Calculated properties

## K2CuIn3Se6 (space group C2/c)
LDA results
calculated minimum vertical gap between the valence and conduction bands: 0.70 eV

## K2Sn2S5 (space group C2/c)
vdW-DF2 results
V/N: 28.9 Å^3/atom

## Sc5Ge3 (space group #193)
PET-MAD (a learned potential that was trained on r2SCAN), at its own relaxed structure and not DFT's results
formation energy per atom: -0.94 eV/atom

## D03 Fe3Ga
HSE06 results
magnetic moment per atom: 2.23 μB per atom

## Heusler Cu2NiSn
HSE06 results
unit-cell edge length a: 6.035 Å
observed: a = 5.984 Å (D0_3)

## CaIrO3 (space group Cmcm)
r2SCANh results
calculated electronic band gap: 0.94 eV
observed: band gap 0.34 eV (post-perovskite, resistivity)

## scheelite strontium tungstate
revPBE results
remark: without LO-TO splitting
highest Γ-point phonon frequency: 893 cm-1
observed: highest zone-centre phonon 921 cm⁻¹ (room-temperature Raman scattering)

## Ti3GeC2 MAX phase
r2SCANh results
orientation-averaged shear modulus G: 145 GPa
isotropic modulus of elasticity E: 348 GPa
orientation-averaged Poisson's ratio: 0.199
C11: 393 GPa
C12: 101 GPa
C13: 97.6 GPa
observed: shear modulus 142 GPa, Young's modulus 343 GPa (312 MAX phase), Poisson's ratio 0.19

## V2CAs MAX phase
AM05 results
unit-cell edge length a: 3.062 Å
unit-cell parameter c: 11.299 Å
observed: a = 3.11, c = 11.3 Å (MAX phase)

## BaTiSi3O9 (space group P-6c2)
optB86b-vdW results
unit-cell edge length a: 6.660 Å
unit-cell parameter c: 9.836 Å
observed: a = 6.643, c = 9.757 Å (benitoite)

## Be2SiO4 (space group R-3)
PBE0 results
formation energy per atom: -2.90 eV/atom
observed: formation enthalpy -2143.1 kJ/mol (phenakite, 298 K)

## Cs2Hg6S7 (space group P42nm), on the r2SCAN+rVV10 structure
CAM-B3LYP results
calculated electronic band gap: 4.01 eV
observed: band gap 1.63 eV (tetragonal)

## cubic silicon pyrophosphate (space group #205)
vdW-DF-cx results
V/N: 11.3 Å^3/atom
observed: SiP2O7 (P21/c): volume 11.01 Å³/atom (diffraction)

## inverse spinel magnesium indium sulfide (space group #74)
HSE06+D3 results
unit-cell edge length a: 7.559 Å
b: 7.475 Å
unit-cell parameter c: 10.578 Å

## FeGe(OH)6 (space group #1)
revTPSS results
spin moment per Fe atom: 3.42 μ_B

## CrB-type ScSi (space group Cmcm)
B3LYP results
V/N: 18.4 Å^3/atom

## scheelite-type barium molybdate
LDA results
remark: the highest polar mode's
TO phonon wavenumber at the Brillouin zone centre: 820 cm-1

## BaAl4Se7 (space group #7)
B3LYP results
unit-cell edge length a: 7.789 Å
b: 6.729 Å
unit-cell parameter c: 15.221 Å
crystallographic angle β: 120.62 °

## Ba2CuTeO6 (space group C2/m)
r2SCAN+rVV10 results
remark: in its own antiferromagnetic order
magnetic moment per atom: 0.00 μB per atom

## pyrochlore yttrium dititanate
BEEF-vdW results
calculated electronic band gap: 2.79 eV

## TiBr2 (space group P-3m1)
r2SCAN0 results
unit-cell edge length a: 3.910 Å
unit-cell parameter c: 6.493 Å
observed: a = 3.629, c = 6.492 Å (CdI2 type)

## celestite (strontium sulfate)
r2SCAN results
calculated minimum vertical gap between the valence and conduction bands: 7.06 eV

## rhombohedral B4C (space group R-3m), on the r2SCAN structure
diffusion Monte Carlo results
cohesive energy (E_c): 6.39 eV/atom
observed: cohesive energy 3020 kJ/mol

## cubic magnesium germanide
HSE06 results
C33: 120 GPa
C44: 46.7 GPa
C66: 46.7 GPa
observed: C44 46.5 GPa (sound velocities)

## cadmium oxide (space group #225)
MS2 results
formation energy per atom: -1.06 eV/atom
observed: formation enthalpy -258.35 kJ/mol (single crystal, 298 K)

## thallium(I) oxide (space group #166)
r2SCAN+rVV10 results
V/N: 22.6 Å^3/atom
observed: volume 22.51 Å³/atom (diffraction)

## potassium magnesium carbonate (space group #166), at the r²SCAN equilibrium geometry
AFQMC, under hydrostatic pressure results
remark: in a supercell of 11 atoms, carried to the infinite crystal by the RPA
bulk elastic modulus: 56 GPa
observed: bulk modulus 57 GPa (single crystal, synchrotron single-crystal XRD in a diamond-anvil cell)

## α-boron suboxide
optB86b-vdW results
C33: 458 GPa
C44: 175 GPa
C66: 228 GPa

## phenacite-type germanium nitride
PET-MAD (a learned potential that was trained on r2SCAN), at its own relaxed structure and not DFT's results
formation energy per atom: -0.16 eV/atom
observed: Ge3N4 (phase not stated): formation enthalpy -65.27 kJ/mol (298 K)

## hcp yttrium (space group #194)
PBE results
orientation-averaged shear modulus G: 26.4 GPa
isotropic modulus of elasticity E: 65.3 GPa
orientation-averaged Poisson's ratio: 0.236
C11: 77.2 GPa
C12: 25.0 GPa
C13: 21.4 GPa
observed: shear modulus 25.5 GPa (α), Young's modulus 63.74 GPa, Poisson's ratio 0.243 (polycrystal, 295 K), C11 77.9 GPa (hexagonal, single crystal, 298 K, adiabatic), C12 28.5 GPa (hcp, single crystal, 350 K), C13 21 GPa

## Cs3Bi2I6Cl3 (space group #164)
r2SCAN results
V/N: 43.6 Å^3/atom

## francisite (BiCu3O2(SeO3)2Cl)
PBEsol results
V/N: 14.7 Å^3/atom
observed: volume 14.73 Å³/atom (diffraction)